Calculated properties

Compound & Symmetry & Functional & Volume [Å³ per atom] & expt. \\
\hline
CrFe4Co10Ge5 & R-3m & r²SCAN & 11.6 & - \\
Nb$_5$Pd$_4$Si$_4$ & I4/m & r²SCAN & 15.4 & - \\
Co2Fe3W(PO4)6 & R3 & r2SCAN+U & 12.2 & - \\
AgMnOS & P4/nmm & r²SCAN & 16.2 & - \\
ScWCr & Imma & r²SCAN & 17.4 & - \\
Ca3Ce2PuN6 & C2/m & r²SCAN & 15.5 & - \\
Na$_4$PbSi$_2$S$_6$ & C2 & r²SCAN & 22.2 & - \\
C$_4$H$_{12}$Br$_4$PtS$_2$ & P2$_1$/c & r2SCAN+rVV10 & 13.5 & volume = 13.75 Å³/atom (100 K, diffraction) \\
ThPt2Ge2 & P4/nmm & r²SCAN & 19.1 & - \\
Sc$_3$Cu$_2$Zn$_7$ & R-3m & r²SCAN & 15.6 & - \\
NbFe$_6$P$_4$ & P-6m2 & r²SCAN & 11.7 & - \\
Ca2ZrTiO6 & P21/c & r²SCAN & 12.0 & - \\
Cm5PS4 & R-3m & r²SCAN & 22.7 & - \\
Ta6NbPt & Amm2 & r²SCAN & 17.5 & - \\
C$_{32}$H$_{16}$GeI$_2$N$_8$ & P-1 & r2SCAN+rVV10 & 11.4 & - \\
MnRhAs & P4/nmm & r²SCAN & 14.0 & MnRhAs (P-62m): volume = 15.02 Å³/atom (diffraction) \\
Co$_6$GeB$_2$ & Immm & r²SCAN & 9.6 & - \\
scandium monogermanide & Pnma & r²SCAN & 19.0 & - \\
Y2In3Ge3 & Pmmm & r²SCAN & 22.2 & - \\
YMg$_2$As$_2$ & P-3m1 & r²SCAN & 22.2 & - \\
Ba3Rh4Cu2 & C2/m & r²SCAN & 23.2 & - \\
C$_6$H$_6$N$_2$O$_2$ & P2$_1$/c & r2SCAN+rVV10 & 8.9 & volume = 9.77 Å³/atom (298 K, diffraction) \\
Hf$_3$FeRh$_2$GaAl$_2$ & Imm2 & r²SCAN & 16.4 & - \\
LaAg$_2$Ga & Amm2 & r²SCAN & 21.9 & - \\